| compound | space group | system | theory | result | measured |
|---|---|---|---|---|---|
| ZrTi2TaVN5 | Imm2 | - | PET-OMat-S (machine-learned potential) | mean atomic volume 10 Å^3/atom | - |
| rock-salt ZrC | - | neutral C-site vacancy, 32-atom supercell | PBE | density of states within about 0.4 eV of the Fermi energy 0.226 states/eV per atom | - |
| Ni2TlS2 | I4/mmm | (101)-oriented surface, 7.1 Å thick | PBEsol | vacuum work function 4.8 eV | - |
| LiYS2 | R-3m | - | PBE | a-axis length 3.909 Å; cell length c 18.52 Å | a = 3.898, c = 18.56 Å |